DFT results

NbWS2Te2 (P3m1, #156) / rev-vdW-DF2 / density of electronic states g(E) within roughly 0.2 eV on either side of the Fermi level 0.629 states/eV per atom
Ga5AlN6 (P3m1, #156) / GFN1-xTB (tight binding) / V/N 13 Å3/atom
Mg2Hg3STe4 (R3m, #160) / HSE / theoretical E_gap 0.3 eV
Hf2GaSb3 (P-4m2), at 3 GPa / HSE / density of electronic states g(E) within roughly 0.2 eV on either side of the Fermi level 0.275 states/eV per atom
Fe6Al3VSi2 (Cmmm, #65), under uniaxial strain of +0.8% in the [001] direction / r²SCAN / density of electronic states g(E) within roughly 0.4 eV on either side of the Fermi level 0.699 states/eV per atom / strain energy 0.674 meV per atom / uniaxial tensile stress (negative in compression) 2.606 GPa
Ti2VBi (P4/mmm, #123) / HSE (remark: without LO-TO splitting) / top zone-centre optical mode 276 cm⁻¹
Mg2HgTe3 (Cc) / HSE / theoretical E_gap 2.0 eV
RbFeSe2 (I-4m2) / GGA-PBEsol (remark: not the ground state) / elastic stiffness constant C12 12.45 GPa / elastic stiffness constant C13 21.49 GPa / elastic stiffness constant C33 45.99 GPa / elastic stiffness constant C44 23.34 GPa / max. atomic spin moment m_s 1.103 μ_B / Voigt-Reuss-Hill Poisson ratio ν_VRH 0.232; vs experiment: RbFeSe2 (C2/c): ordered moment 2.66 μB (powder, for Fe, neutron diffraction)